DFT results

Q: What does SevenNet-l3i5 (machine-learned potential) give for CoPd3 (space group P4/mmm) (at 8 GPa)?
A: The volume is 13.7 Å³ per atom.

Task: estimate the DFT-PBEsol result for tetragonal Pt8In2Te (space group P4/mmm) (-4.5% isotropic strain within the (001) plane).
Answer: volume 16.4 Å³ per atom

Q: What does DFT-r2SCAN give for monoclinic ordered Si0.5Sn0.5 (space group Cm) (+0.75% isotropic strain within the (001) plane)?
A: The volume is 27.2 Å³ per atom.

Task: estimate the bond-order (force field) result for Cd3SeTe2 (space group P3m1) (-2.4% uniaxial strain along [0001]).
Answer: volume 31.4 Å³ per atom

Q: What does PW91 give for B1 LiF?
A: The volume is 8.4 Å³ per atom.
When it is measured, the volume is 8.17 Å³/atom (diffraction).

Q: What does MACE-MPA-0 (machine-learned potential) give for trigonal LaYGa2O6 (space group P3m1)?
A: The volume is 12.6 Å³ per atom.

Task: estimate the DFT-r2SCAN result for fcc Ir (space group Fm-3m).
Answer: volume 14.3 Å³ per atom
As measured, Ir (Fm-3m) has a volume of 14.15 Å³/atom (diffraction).

Task: estimate the DFT-PBE result for monoclinic Ti3CuAl2 (space group P2/m) (-1% isotropic strain within the (001) plane).
Answer: volume 15.4 Å³ per atom